| Crystal | Symmetry | System | experiment | Theory | Remark | Mean atomic volume [Å³ per atom] |
|---|---|---|---|---|---|---|
| zinc-blende MgSe | - | - | - | r²SCAN | - | 26.3 |
| YTeF | P63mc | - | - | PBEsol | - | 23.4 |
| orthorhombic VPdGeSi | Pmn2_1 | - | - | HISS | - | 14.4 |
| rhombohedral Zn5S2SeTe2 | R3m | uniaxial [1-100] strain of +0.5% | - | PBEsol | - | 23.3 |
| orthorhombic Sc2Ru3Ga | Cmmm | - | - | OFR2 | - | 15.1 |
| trigonal SrRuTeO6 | P312 | uniaxial [0001] strain of -0.8% | - | PBEsol | - | 14.0 |
| rhombohedral GaAlB3N5 | R3m | - | - | LDA | - | 7.7 |
| orthorhombic Mg2AuGa3 | Pmm2 | - | - | PBEsol | - | 17.9 |
| monoclinic NaHgTe | C2/m | - | - | PBEsol | - | 31.6 |
| trigonal Sn2PtSe6 | P-3m1 | - | - | LDA | doubtful: it relaxed to a cell whose proportions differ from the given one's by over 8% | 22.6 |
| rhombohedral HfNbC2 | R-3m | +2% biaxial strain parallel to (11-20) | - | PBEsol | - | 11.9 |
| trigonal Co2Ga3 | P-3m1 | - | - | r²SCAN | - | 13.4 |
| tetragonal Rh3Pt3Au2Zn4 | I4/mmm | uniaxial [001] strain of -1.6% | - | PBEsol | - | 14.2 |
| monoclinic Li2Al2S3Se | C2 | - | - | PET-OMat-S+D3(BJ) (machine-learned potential) | - | 19.9 |
| ZnHg4Se4Te | I-4m2 | - | - | HISS | - | 28.6 |
| 3R-NbSe2 | R3m | -0.5% uniaxial strain along [11-20] | unstrained NbSe2 (R3m): volume 21.62 Å³/atom (diffraction) | GFN1-xTB (tight binding) | doubtful: it relaxed to a cell whose proportions differ from the given one's by over 8% | 17.6 |
| TlInCl4Br2 | P1 | - | - | SCAN+rVV10 | - | 28.7 |
| orthorhombic HfTi3N2 | Amm2 | - | - | SevenNet-l3i5 (machine-learned potential) | - | 13.2 |
| orthorhombic Sc3VO4Br4 | Fmm2 | under 6 GPa pressure | - | r2SCAN+D3(BJ) | - | 17.6 |
| Y3NiAl5 | P-62m | - | - | SevenNet-0 (machine-learned potential) | - | 20.1 |
| monoclinic RbKO2 | C2/c | - | - | MACE-MPA-0 (machine-learned potential) | - | 21.8 |
| rhombohedral C5Ge2Si3 | R3m | - | - | PET-OMAD-S (machine-learned potential) | - | 11.0 |
| monoclinic In2SiGeS6 | Cm | - | - | LDA | - | 21.2 |
| orthorhombic PtZn2Al | Pmmn | - | - | PBEsol | - | 14.1 |